DFT results

Ru$_{2}$NiB$_{2}$ in P4/mbm, #127, $\mathrm{Cu_{Ru}}$ defect, sublattice concentration 1/16 | r2SCAN | lattice constant a: 5.367 Å | lattice constant c: 3.334 Å | mean distance from the doped site to its 15 nearest neighbours: 2.535 Å | change in volume per atom: -0.299 %
Fe$_{3}$Al in Fm$\bar{3}$m, #225, neutral $\mathrm{Al_{Fe}}$ defect (next to 8 Fe), 32-atom host supercell | r2SCAN+rVV10 | density of states within about 0.4 eV of the Fermi level: 0.776 states/eV per atom | spin polarisation near the Fermi level: -54.56 % | net spin moment of the cell: 55.82 μB | largest spin moment on one atom: 2.681 μB
Ca5Pd4Ag in P4/mmm, (110) surface, 5.0 Å film | LDA | work function: 3.01 eV
FeRhCoGa in F$\bar{4}$3m, #216, $\mathrm{Sn_{Ga}}$ defect, sublattice concentration 1/8 | PBEsol | net spin moment of the cell: 39.14 μB | largest spin moment on one atom: 3.012 μB
HfCoAs in Pnma, #62, neutral $\mathrm{V_{Co}}$ defect, 24-atom supercell, referenced to the pure elements | BEEF-vdW (remark: doubtful: it includes the strain energy of another functional's geometry) | formation energy: 0.83 eV
HfTeHI in R3m, sheet, 3 layers | TASK | theoretical band gap: 0.00 eV
Hf$_{2}$CN$_{4}$ in P$\bar{3}$m1, #164, (10$\bar{1}$1) face, d$_{slab}$ = 14.2 Å | r2SCAN+D3(BJ)-ATM | ionization potential: 5.73 eV
ordered Hf$_{0.25}$Zr$_{0.25}$Ti$_{1.5}$Pd$_{2}$InSb in C2, #5 | N12 (remark: doubtful: it includes the strain energy of another functional's geometry) | energy of mixing from ZrTi3Pd4In2Sb2 and HfTi3Pd4In2Sb2 in the C2 structure: 0.016 meV/atom
Sc$_{2}$CuGa$_{3}$ in P3m1, #156, (11$\bar{2}$0) face, d$_{slab}$ = 6.3 Å | HSE06 (remark: doubtful: it includes the strain energy of another functional's geometry) | surface energy: 1.51 J/m2
Ruddlesden–Popper Sr3Ti2O7 in I4/mmm | HSE06 | theoretical widest gap near the Fermi level: 3.438 eV | theoretical gap between filled and empty levels: 3.438 eV [expt.: band gap = 3.44 eV (powder, 295 K, diffuse reflectance)]
VMoIr$_{6}$ in P$\bar{6}$m2, #187, neutral $\mathrm{Vac_{Ir}}$ defect (site 1 of 2), 24-atom supercell, referenced to the pure elements | r2SCAN+SOC (remark: doubtful: it includes the strain energy of another functional's geometry) | formation energy: 2.68 eV
PtSe2Br2, sheet | TASK | electron affinity: 5.32 eV
L12 NbAl$_{3}$ | OFR2 | volume: 15.5 Å³/atom
ordered Cs$_{0.5}$Rb$_{0.5}$Te$_{0.5}$Se$_{0.5}$ in P3m1, #156, $\mathrm{Sb_{Te}}$ defect, sublattice concentration 1/9 | r2SCAN | substitution energy: 1.56 eV
ordered Sr$_{0.5}$Ca$_{0.5}$Te$_{2}$ in P4/nbm, #125, (100) face, d$_{slab}$ = 3.4 Å | MACE-MPA-0 (machine-learned potential) | surface energy: 0.43 J/m2
Co2ZrGe2 in I4/mmm | r2SCAN-L (remark: doubtful: it includes the strain energy of another functional's geometry) | formation energy: -0.42 eV/atom